First-principles data

- Mg3Mn3Se2Te4 (space group No. 156): HSE12s net magnetization 1.25 Bohr magnetons per atom
- La3O9Sc2Y (space group No. 156): HSE06 me* 1.28 m_0
- Pt7Ge2Si2 (space group P3m1): vdW-DF-cx (remark: doubtful: it includes the strain energy of another functional's geometry) ΔHf -0.28 eV atom⁻¹
- O7Sr2Ta2 (space group No. 12), lattice fixed to that of Sr2Bi2O7: evGW0@r²SCAN calculated direct band gap 6.218 eV [expt.: unstrained O7Sr2Ta2 (Cmcm): band gap = 4.6 eV]
- FeMn3Ni4 (space group No. 139): GGA-PBEsol (remark: doubtful) density of electronic states g(E) within roughly 0.2 eV on either side of the Fermi level 0.979 states/eV per atom, spin polarization ratio near the Fermi energy -39.86 %
- PdV4 (space group No. 69): MEAM (force field) G_Hill 49.32 GPa, Young's modulus E in the Hill approximation 134.9 GPa, polycrystalline Poisson's ratio ν (Hill average) 0.368, longitudinal sound speed in the polycrystalline material 5.682 km/s, isotropic aggregate VS 2.600 km/s, elastic-constant Debye temperature TD 360.9 K
- AlFe2Hf (space group No. 225): MN15-L density of electronic states g(E) within roughly 0.2 eV on either side of the Fermi level 0.856 states/eV per atom, average Fermi velocity 2.876 10⁵ m/s, spin polarization ratio near the Fermi energy -40.79 %, maximum atom-resolved spin moment 2.665 Bohr magnetons
- Fe7Pt (space group No. 139): GGA-PBEsol density of electronic states g(E) within roughly 0.2 eV on either side of the Fermi level 0.730 states/eV per atom, spin polarization ratio near the Fermi energy -12.43 %, maximum atom-resolved spin moment 2.612 Bohr magnetons, spin-orbit-induced magnetic anisotropy energy (positive for an easy axis) 0.056 meV/atom, Ku 0.763 MJ/m³, orbital moment of the most magnetic element 0.059 Bohr magnetons